## PdRh2Mg6 (P-3m1), silver replacing magnesium (Ag(Mg)) (next to 3 Mg, 1 Pd and 3 Rh), 1 out of 24
HSE06 results
substitutional energy: 0.56 eV

## Sc2PSe (R-3m)
PBEsol results
volume per atom: 18.9 A^3/atom

## ScZn2 (P6/mmm)
PBEsol results
Debye temperature (elastic): 404.0 K

## AuSr2 (Pnnm)
MS-PBEl results
calculated electronic band gap: 0.00 eV

## Nb (Fd-3m)
r2SCAN+SOC results
volume per atom: 18.7 A^3/atom
expt.: Nb (Im-3m): volume 17.98 Å³/atom (diffraction)

## MgZrRuRh (P4mm), Sn substituting for Mg, 1 in 8
r2SCAN+rVV10 results
electronic density of states near the Fermi level (within about 0.4 eV): 0.393 states/eV per atom

## PtZn7 (Fm-3m), Ga substituting for Pt, 1 in 4
r²SCAN results
a-axis lattice constant: 7.687 Å
mean distance between the dopant and its 12 nearest neighbours: 2.736 Å
change in average atomic volume: 1.501 %

## GaIn6As7 (I-4m2)
SOGGA results
calculated highest occupied to lowest unoccupied eigenvalue gap: 0.000 eV

## Cd2Mg2STe3(010) surface (Cm), 11.1 Å thick film
HSE06 results
calculated electronic band gap: 2.65 eV

## ordered Ba0.5Sr0.5(001) surface (I4_1/amd), 9.6 Å thick film
N12-SX results
electronic density of states near the Fermi level (within about 0.2 eV): 1.187 states/eV per atom

## CoMo2B2(100) surface (Immm), 11.0 Å thick film
r²SCAN results
surface formation energy: 4.12 J/m^2

## ordered PuSe0.25S0.75 (Pm-3m), neutral vacant selenium site (Va(Se)), 32-atom cell, μi = μi(pure element)
PBEsol results
E_f: 4.36 eV

## ordered Mg0.5Zn0.5Se(110) surface (Pna2_1), 10.7 Å thick film
optB88-vdW results
E_vac − E_CBM: 3.77 eV

## PtLa8As3Te4 (R-3m), sulfur replacing tellurium (S(Te)) (site 1 of 2), 1 out of 8
PBEsol results
electronic density of states near the Fermi level (within about 0.4 eV): 0.578 states/eV per atom

## L12 Pt3Cr (Pm-3m), zirconium replacing platinum (Zr(Pt)), 1 out of 24
HISS results
remark: doubtful
total spin moment ms of the cell: 32.03 μB

## Ge3Se2O4 (P1)
SevenNet-0 (machine-learned potential) results
Debye temperature (elastic): 245.8 K

## Sr3Au2Sn2 (C2/m), neutral Au-on-Sn antisite, 28-atom cell
r²SCAN results
electronic density of states near the Fermi level (within about 0.4 eV): 0.455 states/eV per atom

## Rb2NiAs2 (C2/c), Co substituting for Ni, 1 in 6
r²SCAN results
total spin moment ms of the cell: 1 μB
largest atomic spin magnetic moment: 1.177 μB

## Ni5Pt2Fe3(110) surface (P4/mmm), 3.7 Å thick film
PBEsol results
surface formation energy: 2.47 J/m^2

## AuMn2C (P6_3/mmc)
PBEsol results
electronic density of states near the Fermi level (within about 0.4 eV): 0.699 states/eV per atom
degree of spin polarisation around EF: 5.74 %
largest atomic spin magnetic moment: 2.186 μB

## Ga3In3As5Sb (Pmm2), bismuth replacing antimony (Bi(Sb)), 1 out of 4
HSE06 results
calculated highest occupied to lowest unoccupied eigenvalue gap: 0.165 eV

## Ti2Ag (I4/mmm)
r2SCAN+rVV10 results
electronic density of states near the Fermi level (within about 0.4 eV): 0.724 states/eV per atom

## Co4RuNi3Si3Ge (Pm)
PBEsol results
volume per atom: 11.0 A^3/atom

## AlCu2Ti (Fm-3m), silver replacing copper (Ag(Cu)), 1 out of 16
optB86b-vdW results
remark: doubtful: it includes the strain energy of another functional's geometry
substitutional energy: 0.64 eV

## MnKO4(001) surface (Pnma), 3.7 Å thick film
PBEsol results
E_vac − E_VBM: 7.50 eV

## Ga3In3N4As2 (Cm), neutral vacant indium site (Va(In)) (next to 1 As and 3 N), 36 atoms per supercell
r2SCAN+D4 results
electronic density of states near the Fermi level (within about 0.4 eV): 0.113 states/eV per atom

## Al2In2CaSrTe8 (P422)
PBEsol results
formation energy per atom: -0.74 eV atom⁻¹

## Mo3TiS6Te2 (P1)
r²SCAN results
electronic density of states near the Fermi level (within about 0.4 eV): 0.348 states/eV per atom

## Cu2VS4 (P-42m)
r2SCAN+D3(BJ) results
formation energy per atom: -0.63 eV atom⁻¹

## RbTiSe2, (001) film, about 8 Å thick (on the ordered crystal's own axes), with S for the outermost Se
r²SCAN results
largest atomic spin magnetic moment: 0.872 μB

## 2H-TaS2, rhodium replacing tantalum (Rh(Ta)), 1 out of 8
HSE06+D3(BJ) results
substitutional energy: 1.33 eV

## μ-Ni7Ta6
r2SCAN+rVV10 results
electronic density of states near the Fermi level (within about 0.4 eV): 0.959 states/eV per atom